Computed values

| Compound | Symmetry | System | Theory | Result | measured |
|---|---|---|---|---|---|
| Hf$_{5}$WCo$_{4}$ | P4/mmm, tetragonal | - | PBEsol | density of states within about 0.2 eV of the Fermi level 0.902 states/eV per atom; spin polarisation near the Fermi level 0.28 %; largest spin moment on one atom 0.643 μB | - |
| Hf3TiCr2Si4 | Amm2 | - | r2SCAN | density of states within about 0.2 eV of the Fermi level 0.453 states/eV per atom | - |
| Cu$_{4}$Ag$_{3}$Sn$_{3}$ | P3m1, trigonal | -1.5% biaxial strain in the (0001) plane | PBEsol | density of states within about 0.2 eV of the Fermi level 0.363 states/eV per atom; energy relative to the unstrained cell 2.704 meV/atom; mean in-plane stress, positive in tension -1.556 GPa | - |
| L12 PtCu$_{3}$ | - | +1.5% uniaxial strain along [110] | PBEsol | density of states within about 0.2 eV of the Fermi level 0.467 states/eV per atom; energy relative to the unstrained cell 1.266 meV/atom; uniaxial stress, positive in tension 2.277 GPa | - |
| P2S2Te | I4/mmm | - | LDA | density of states within about 0.2 eV of the Fermi level 0.443 states/eV per atom | - |
| Co$_{4}$PtNi | P$\bar{6}$m2, hexagonal | - | r2SCAN | density of states within about 0.2 eV of the Fermi level 0.581 states/eV per atom; spin polarisation near the Fermi level -51.63 %; shear modulus (Hill average) 111.5 GPa; Young's modulus (Hill average) 287.4 GPa; elastic constant C11 405.8 GPa; elastic constant C12 159.2 GPa | - |
| TiSiP | P4/nmm, tetragonal | +0.5% uniaxial strain along [110] | r2SCAN | density of states within about 0.2 eV of the Fermi level 0.332 states/eV per atom; energy relative to the unstrained cell 0.359 meV/atom; uniaxial stress, positive in tension 1.609 GPa | - |
| ordered InSbS$_{1.5}$Te$_{1.5}$ | P2/m, monoclinic | +1.2% shear strain between [100] and [010] | rev-vdW-DF2 | density of states within about 0.2 eV of the Fermi level 0.229 states/eV per atom; energy relative to the unstrained cell 0.304 meV/atom; shear stress 0.293 GPa | - |
| rock-salt zirconium mononitride | Fm$\bar{3}$m, cubic | +2.25% shear strain between [001] and [110] | MN15-L | density of states within about 0.2 eV of the Fermi level 0.315 states/eV per atom; mean Fermi velocity 10.63 10⁵ m/s | - |
| MgTi2C | R-3m | +1.8% shear strain between [11-20] and [0001] | vdW-DF-cx | density of states within about 0.2 eV of the Fermi level 0.536 states/eV per atom; mean Fermi velocity 2.665 10⁵ m/s | - |
| D019 Mn$_{3}$Sn | - | - | HSE06 | density of states within about 0.2 eV of the Fermi level 0.514 states/eV per atom; spin polarisation near the Fermi level -57.17 %; largest spin moment on one atom 4.163 μB | ordered moment 3 μB (hexagonal, AB-stacked breathing kagome, for Mn, neutron diffraction) |
| Ti3AuIn2 | P4/mmm | -3% biaxial strain in the (001) plane | rSCAN | density of states within about 0.2 eV of the Fermi level 0.911 states/eV per atom | - |